Formula, Space group, Case, Method, Remark, Result, experiment
orthorhombic Ag2SO4, Fddd, -, evGW@r²SCAN, -, theoretical E_g (direct) 4.220 eV, -
CsInS₂, I-4m2, -, WC, -, theoretical E_g (direct) 1.564 eV, -
Cs₂RbGaF₆, Fm-3m, -, HSE06, -, theoretical E_g (direct) 8.508 eV, -
LiNbPtCd, F-43m, -, LDA, -, theoretical E_g (direct) 0.865 eV, -
Ba₄MgSe₅, R-3m, -, mBEEF, -, theoretical E_g (direct) 2.946 eV, -
Sc₃InYN₅, Imm2, -, PBE0, -, theoretical E_g (direct) 2.462 eV; VRH shear modulus G 137.7 GPa; VRH-averaged elastic modulus E 335.9 GPa; Voigt-Reuss-Hill Poisson ratio ν_VRH 0.220; v_L (polycrystal) 8.303 km/s; transverse wave speed c_T in a polycrystalline solid 4.976 km/s, -
mercury(II) oxide, Pmmn, -, LDA, -, theoretical E_g (direct) 0.899 eV, -
CoIr₃Sb₄Se₄, R3, in the unit cell of CoIr₃Sb₄Te₄, HSE06, -, theoretical E_g (direct) 1.793 eV, -
Ge₂CN₄, Aea2, in the unit cell of Si₂CN₄, RS-DDH, -, theoretical E_g (direct) 6.317 eV, -
ordered In₀.₅Ga₀.₂₅Al₀.₂₅As₀.₇₅P₀.₂₅, Cm, -, DD-RSH-CAM, -, theoretical E_g (direct) 1.312 eV, -
CaPtAs2O8, C2/m, "+2% biaxial strain in the (001) plane, other dimensions held", HSE06, -, theoretical E_g (direct) 3.367 eV; E_strained − E_unstrained 6.511 meV per atom; ⟨σ_∥⟩ (tension positive) 3.867 GPa, -
Sc3AlN4, Pm-3m, at 20 GPa, QSGW, -, theoretical E_g (direct) 1.315 eV, -
ordered In₀.₂₅Ga₀.₅Al₀.₂₅Sb, I-4, -, HSE06, -, theoretical E_g (direct) 0.972 eV; direction-averaged hole mass m_h (harmonic mean) 0.117 m₀, -
Ca₂LaTaO₆, C2/m, [100]–[010] shear strain: +2.25%, DD-r²SCANH+SOC, -, theoretical E_g (direct) 6.155 eV, -
LiIrTe2, P-3m1, -, B1WC, -, theoretical E_g (direct) 1.178 eV, -
CaCu₂Se₂, P-3m1, -, r²SCAN+SOC, -, theoretical E_g (direct) 1.119 eV, -
KLiPdF6, P312, on the lattice of RbLiPdF6, DD-RSH-CAM, -, theoretical E_g (direct) 9.464 eV, -
ordered CsMg₀.₅Cd₀.₅Br₃, Fm-3m, -, r²SCAN+rVV10, -, theoretical E_g (direct) 2.159 eV, -
B₅N₃PAs, Imm2, "under biaxial strain of +4.5% in the (100) plane, other dimensions fixed", GFN1-xTB (tight binding), -, theoretical E_g (direct) 2.064 eV, -
potassium nitrate, Pmmn, -, PBEsol, -, theoretical E_g (direct) 3.157 eV, -
K₂NbO₃F, I4mm, -, PBEsol, -, theoretical E_g (direct) 2.549 eV, -
CuAu-ordered Ga₀.₅Al₀.₅As, -, -, DD-r²SCANH, -, theoretical E_g (direct) 1.968 eV, -
MgZn4O5, I4/mmm, -, HSE06, -, theoretical E_g (direct) 4.171 eV, "Zn0.8Mg0.2O (alloy, Fm-3m): smallest direct gap = 4.73 eV (film, abstract says band gap)"
ordered In₀.₂₅Ga₀.₇₅Te₀.₅Se₀.₅, R3m, "under biaxial strain of +1% in the (0001) plane, other dimensions fixed", HSE06+D3(BJ), -, theoretical E_g (direct) 0.695 eV; E_strained − E_unstrained 1.809 meV per atom; ⟨σ_∥⟩ (tension positive) 1.047 GPa, -
Mg4SeTe3, I-42m, -1.6% biaxial strain in the (001) plane, GW (G₀W₀@PBE), -, theoretical E_g (direct) 3.537 eV, -
InGaAl₄P₆, P3m1, biaxially strained by -1% in the (0001) plane, GLLB-SC, -, theoretical E_g (direct) 2.485 eV, -
ordered Mg₀.₈Zn₀.₂O, R-3m, -, DD-PBE0, -, theoretical E_g (direct) 6.439 eV, -
CdMg₂O₃, P3m1, -, HSE06, -, theoretical E_g (direct) 2.511 eV, -
ScNiAs, F-43m, biaxially strained by -1.5% in the (001) plane, PBEsol, -, theoretical E_g (direct) 1.298 eV, -
K2AgI2Br, Immm, on the lattice of K2NaI2Br, vdW-DF-cx, -, theoretical E_g (direct) 2.226 eV, -
ruthenium sesquioxide, Immm, -, HSE06, doubtful, theoretical E_g (direct) 0.365 eV, -
Na3Ba2CaP2As, Amm2, -, HISS, -, theoretical E_g (direct) 2.140 eV, -